DFT results

Crystal; Space group; experiment; Functional; Volume per atom [Å^3/atom]
GaNbO4; F-43m; GaNbO4 (C2): volume = 12.59 Å³/atom (diffraction); r²SCAN; 25.0